Computed values

Formula & Space group & Case & lab value & Theory & Calculated VBM–CBM gap [eV] \\
\hline
Ta2O5 & Cmmm & +1% uniaxial strain along [010] & unstrained Ta2O5 (phase not stated): band gap 3.9 eV & HSE06@PBE & 3.98 \\
WSSe & P-6m2 & - & WSSe (P3m1): optical gap 1.9 eV (film, 1 layer, 0 K, photoluminescence) & DFT-PBE & 0.84 \\